* antifluorite Be2Si, (001) in-plane biaxial strain of -0.5%: RPBE+D3 volume 12.0 Å³/atom
* AgInPBr [P2/m, monoclinic], pressurized to 6 GPa: PBEsol volume 20.0 Å³/atom
* Ag2CuGa [P4/mmm, tetragonal], pressurized to 16 GPa: AM05 volume 13.6 Å³/atom
* YHg [Pm-3m, cubic]: PBE volume 25.9 Å³/atom; vs expt.: volume 24.92 Å³/atom (diffraction)
* CrB-type tungsten monoboride: LDA volume 10.1 Å³/atom; vs expt.: WB (I41/amd): volume 10.27 Å³/atom (diffraction)
* Sr2InSbN4 [C2/m, monoclinic], (001) in-plane biaxial strain of -1.5%: PBE volume 14.6 Å³/atom
* Ti (titanium) [Fm-3m, cubic]: PBEsol volume 16.7 Å³/atom; vs expt.: Ti (P63/mmc): volume 17.66 Å³/atom (diffraction)
* cubic zinc telluride, +0.8% [001] uniaxial strain: PET-OMAD-S (machine-learned potential) volume 28.1 Å³/atom; vs expt.: unstrained ZnTe (F-43m): volume 28.22 Å³/atom (diffraction)
* ReMn2Cu3Al6 [C2/m, monoclinic]: PET-OMat-S (machine-learned potential) volume 13.6 Å³/atom
* Ga4Sb3Bi [Pm, monoclinic]: vdW-DF2 volume 34.8 Å³/atom
* hexagonal zinc metatitanate, +0.8% [11-20] uniaxial strain: rigid-ion Morse (force field) volume 10.4 Å³/atom
* W3ReS5Se3 [P3m1, trigonal]: rev-vdW-DF2 volume 18.8 Å³/atom
* SnWO5 [I4mm, tetragonal]: PBE volume 19.1 Å³/atom
* Mo2Se3Te [P3m1, trigonal], (0001) in-plane biaxial strain of -3%: PBE+D3(BJ) volume 19.8 Å³/atom
* B2 AuCd [Pm-3m, cubic]: revPBE volume 19.8 Å³/atom; vs expt.: volume 18.30 Å³/atom (diffraction)
* rock-salt InAs [Fm-3m]: RPBE volume 24.4 Å³/atom; vs expt.: InAs (F-43m): volume 27.79 Å³/atom (diffraction)